Compound & Space group & System & Theory & Remark & Result & experiment \\
\hline
RuWCN & P-6m2 & at 12 GPa & DFT (PBEsol) & - & relative volume variation -3.150 % & - \\
monoclinic AuCu3Sn4 & C2/m, no. 12 & - & PET-OMAD-S (machine-learned potential) & - & incompressibility 86 GPa & - \\
orthorhombic IrSbTe & Pca21, no. 29 & - & DFT (PBE) & - & average electron effective mass 0.52 m₀ & - \\
tetragonal ordered Cd0.5Hg0.5Te & P-4m2, no. 115 & +1% isotropic strain within the (100) plane & SevenNet-0+D3(BJ) (machine-learned potential) & - & min. optical phonon freq. at Γ (imag. as negative) 20.67 cm⁻¹ & - \\
PbAl2ZrO6 & I-42m & - & LAK & - & average electron effective mass 0.99 m₀ & - \\
GaAl2P3 & I-4m2 & +1% biaxial strain in the (100) plane & DFT-LDA & - & hole eff. mass (directional harmonic avg.) 0.301 m₀; E_strained − E_unstrained 2.270 meV atom⁻¹; half-trace of the in-plane stress tensor (compression negative) 1.819 GPa & - \\
tetragonal GeTiO3 & P4mm, no. 99 & - & PET-OMAD-S (machine-learned potential) & - & volume 12.5 Å3/atom & - \\
cubic K3PBr6 & Fm-3m, no. 225 & at a pressure of 1 GPa & SevenNet-0 (machine-learned potential) & - & volume 34.8 Å3/atom & - \\
rhombohedral InAlPSb & R3m, no. 160 & at the lattice parameters of InAlAsSb & AM05 & - & calculated band gap Eg 0.00 eV & - \\
ZrTiO4 & C2/m & +2.4% uniaxial strain along [010] & DFT (PBEsol) & doubtful & average electron effective mass 2.44 m₀ & - \\
rhombohedral sodium niobate & R3m, no. 160 & - & HSE06@PBE & - & calculated smallest valence-to-conduction band gap at the same k-point 5.199 eV & NaNbO3 (Pbcm): smallest direct gap 4.45 eV (295 K, spectroscopic ellipsometry) \\
tetragonal CuIn2SbS2 & I-4m2, no. 119 & - & PET-MAD-S 1.6 (machine-learned potential) & without LO-TO splitting & top zone-centre optical mode 286 cm⁻¹ & - \\
HfZrCl8 & P-1 & -1.2% biaxial strain in the (100) plane & PBE+D3(BJ) & - & volume 27.1 Å3/atom & - \\
Ni4SiGe3 & Pm & -1% uniaxial strain along [010] & PET-OMAD-S (machine-learned potential) & - & volume 12.8 Å3/atom & - \\
WMoSSe3 & P3m1 & - & hybrid DFT (HSE06) & - & calculated band gap Eg 1.09 eV & - \\
monoclinic Ta2Mo2S5Se3 & Pm, no. 6 & sheared by +1.5% between the [100] and [010] axes & PBE+D3(BJ) & doubtful & density of states N(E) averaged over approximately EF ± 0.4 eV 0.462 states/eV per atom & - \\